First-principles data

## ordered Mg0.5Zn0.5WO4 (P2, monoclinic), uniaxial [001] strain of +1.2%
DFT (PBE) results
calculated band gap: 3.09 eV

## NaTlO2 (R-3m)
PW91 results
calculated band gap: 0.58 eV

## ordered CsPbBr1.5I1.5 (Cmmm, orthorhombic), +0.75% (010) biaxial strain
PBE0@PBE results
calculated band gap: 2.57 eV
experimental value: CsPbBr1.5I1.5 (alloy, Pnma): band gap 2.17 eV (film, 295 K, optical absorption)

## HfSeTe (P2/m, monoclinic), uniaxial [100] strain of +1.2%
PBE+D3(BJ) results
calculated band gap: 0.00 eV

## ordered TiS0.25Se1.75 (P3m1, trigonal), at the lattice parameters of Mo4SSe7
r2SCAN+D3(BJ) results
remark: doubtful: the gap is so narrow that the bands may be crossed or inverted
calculated band gap: 0.13 eV

## beta-indium monoselenide, -3% (0001) biaxial strain
PBE+D3(BJ) results
calculated band gap: 0.88 eV
experimental value: InSe (P63/mmc): band gap 1.34 eV (as the energy of the lowest free exciton, at 17 K, by optical absorption, on a single crystal)

## BaPbTi2O6 (Amm2, orthorhombic)
r2SCAN meta-GGA results
calculated band gap: 2.76 eV

## HfSSe (P3m1, trigonal), -1.5% (0001) biaxial strain
GW (G0W0 from LDA) results
calculated band gap: 0.83 eV